First-principles data

PBE gives TaC (P3m1, no. 156) a density of states within about 0.2 eV of the Fermi level of 0.455 states/eV per atom.
PBEsol predicts that Cu$_{7}$In$_{3}$ (C2, no. 5) (uniaxial strain ε = -1% along [010]) has a density of states within about 0.2 eV of the Fermi level of 0.257 states/eV per atom.
r2SCAN predicts that C15 CaNi$_{2}$ (Fd-3m, no. 227) (+2.4% biaxial strain parallel to (001)) has a density of states within about 0.2 eV of the Fermi level of 0.897 states/eV per atom.
LAK predicts that CdAs (F-43m) has a density of states within about 0.2 eV of the Fermi level of 0.857 states/eV per atom and a mean Fermi velocity of 5.426 10⁵ m/s.
PBE predicts that Ca2Y2CAs2 (P-6m2) (remark: doubtful) has a density of states within about 0.2 eV of the Fermi level of 0.100 states/eV per atom.
LDA gives LaIrGe$_{3}$ (I4mm, no. 107) (under 4 GPa) a density of states within about 0.2 eV of the Fermi level of 0.303 states/eV per atom.
PBEsol gives EuZn2Ge2 (P4/nmm) (+3% biaxial strain in the (110) plane) (remark: doubtful) a density of states within about 0.2 eV of the Fermi level of 0.463 states/eV per atom and a spin polarisation near the Fermi level of 55.73 %.
PBE gives Cu6InBi (Pmm2) (+3% biaxial strain in the (001) plane, other dimensions held) a density of states within about 0.2 eV of the Fermi level of 0.307 states/eV per atom, an energy relative to the unstrained cell of 15.76 meV/atom and a mean in-plane stress, positive in tension of 5.270 GPa.
LDA (VWN) predicts that Ni (Fm-3m) has a density of states within about 0.2 eV of the Fermi level of 1.788 states/eV per atom, a mean Fermi velocity of 2.702 10⁵ m/s, a spin polarisation near the Fermi level of -79.55 % and a largest spin moment on one atom of 0.619 μB. As measured, it has an ordered moment of 0.62 μB (for Ni, neutron scattering).
PBEsol gives V (Im-3m) a density of states within about 0.2 eV of the Fermi level of 1.709 states/eV per atom, a mean Fermi velocity of 4.091 10⁵ m/s, a shear modulus (Hill average) of 35.32 GPa, a Young's modulus (Hill average) of 100.0 GPa, an elastic constant C11 of 291.2 GPa and an elastic constant C12 of 151.6 GPa. In experiments on it, the shear modulus is 46.9 GPa (polycrystal, 295 K, ultrasonic interferometry), the Young's modulus is 130 GPa (293 K), the C11 is 232 GPa (bcc) and the C12 is 120 GPa (298 K, ultrasonic pulse superposition).
PBEsol predicts that TaVRu2 (P4/mmm) has a density of states within about 0.2 eV of the Fermi level of 0.960 states/eV per atom and a mean Fermi velocity of 3.525 10⁵ m/s.
PBEsol gives TiTaO$_{4}$ (Cmmm, no. 65) (+1% biaxial strain parallel to (100)) a density of states within about 0.2 eV of the Fermi level of 0.532 states/eV per atom, a spin polarisation near the Fermi level of 46.69 %, a largest spin moment on one atom of 0.454 μB, an energy relative to the unstrained cell of 3.164 meV/atom and a mean in-plane stress, positive in tension of 4.990 GPa.